Calculated properties

Q: What does HSE give for As2 Ca1 O8 Th1 (I-4m2)?
A: The calculated bandgap energy is 6.1 eV.

Task: estimate the optB86b-vdW result for Cl2 In2 Se1 Te1 (Cm).
Answer: calculated bandgap energy 1.4 eV

Task: estimate the HSE06+D3 result for Se1 Tl1 (I4/mcm).
Answer: calculated bandgap energy 0.3 eV
When it is measured, the band gap is 0.75 eV (tetragonal).

Q: What does HSE give for Tl2NiSe2 (Pbam)?
A: The calculated bandgap energy is 0.5 eV.

Task: estimate the HSE result for Cl2 Nb1 S2 (C2/m).
Answer: calculated bandgap energy 2.4 eV
As measured, it has a band gap of 1.89 eV (single crystal, 298 K, indirect, optical absorption).

Q: What does HSE give for Al1 B1 Cd1 O4 (I-4)?
A: The calculated bandgap energy is 4.8 eV.

Q: What does HSE give for cubic SrF2 (Fm-3m)?
A: The calculated bandgap energy is 9.0 eV.

Task: estimate the r²SCAN result for Li1 Sn3 (I4/mmm).
Answer: calculated bandgap energy 0.0 eV

Task: estimate the HSE result for Cl1 Cu1 Hg1 Se1 (Pbam).
Answer: calculated bandgap energy 1.6 eV

Task: estimate the DD-r²SCANH with spin-orbit coupling result for alpha-ZrNCl.
Answer: calculated bandgap energy 3.6 eV
Experimentally, ZrNCl (R-3m) has a band gap of 2.5 eV.

Task: estimate the HSE result for SrIn2P2 (R-3m).
Answer: calculated bandgap energy 0.8 eV

Task: estimate the r²SCAN+rVV10 result for I2 Sn1 (Pnma).
Answer: calculated bandgap energy 2.1 eV
Measurements on I2 Sn1 (C2/m) find a band gap of 2.4 eV.

Task: estimate the DD-r²SCANH with spin-orbit coupling result for Cu1 Na2 P1 (Cmcm).
Answer: calculated bandgap energy 1.4 eV

Q: What does HSE give for TaNb3O10 (P1)?
A: The calculated bandgap energy is 4.2 eV.

Q: What does r²SCAN+rVV10 give for As1 I2 Pd2 (R3m)?
A: The calculated bandgap energy is 0.0 eV.

Q: What does HSE give for Li1 S2 Ta1 (R3m)?
A: The calculated bandgap energy is 1.2 eV.

Task: estimate the GGA-PBEsol result for Al1 Be2 La1 (R3m).
Answer: calculated bandgap energy 0.0 eV

Task: estimate the HSE result for Cs2CaCl4 (I4/mmm).
Answer: calculated bandgap energy 6.5 eV

Q: What does HSE give for F2 O3 Sc1 Ta1 (Cc)?
A: The calculated bandgap energy is 5.3 eV.

Q: What does r²SCAN+rVV10 give for Al1 I2 Pd4 Pt1 (I4/mmm)?
A: The calculated bandgap energy is 0.0 eV.

Q: What does an optimally tuned hybrid with spin-orbit coupling give for Hf1 O6 Ta1 Y1 (C2/c)?
A: The calculated bandgap energy is 5.5 eV.

Task: estimate the HSE result for Ba2BiInO6 (Fm-3m).
Answer: calculated bandgap energy 0.7 eV

Q: What does HSE give for Ag1 K1 Mg1 Te2 (I-4m2)?
A: The calculated bandgap energy is 2.3 eV.

Q: What does r²SCAN give for Be2 Li1 Pt1 (F-43m)?
A: The calculated bandgap energy is 0.0 eV.

Task: estimate the vdW-DF-cx result for F1 Tl1 (Pbcm).
Answer: calculated bandgap energy 2.9 eV

Q: What does HSE give for S28 Ti9 Zr5 (C2/m)?
A: The calculated bandgap energy is 1.0 eV.

Q: What does HSE give for B2 K2 O6 Ti1 (R-3m)?
A: The calculated bandgap energy is 3.6 eV.

Task: estimate the r²SCAN result for Ga1 Mg1 Yb1 (P-62m).
Answer: calculated bandgap energy 0.0 eV

Q: What does HSE give for La5 O12 Sc3 (P-1)?
A: The calculated bandgap energy is 5.6 eV.

Task: estimate the HSE result for Pb(HCO2)2 (P21/c).
Answer: calculated bandgap energy 4.9 eV

Task: estimate the r²SCAN+rVV10 result for CsScSnSe4 (Pm).
Answer: calculated bandgap energy 0.4 eV

Q: What does HSE give for B1 F4 In1 (P4/nmm)?
A: The calculated bandgap energy is 5.3 eV.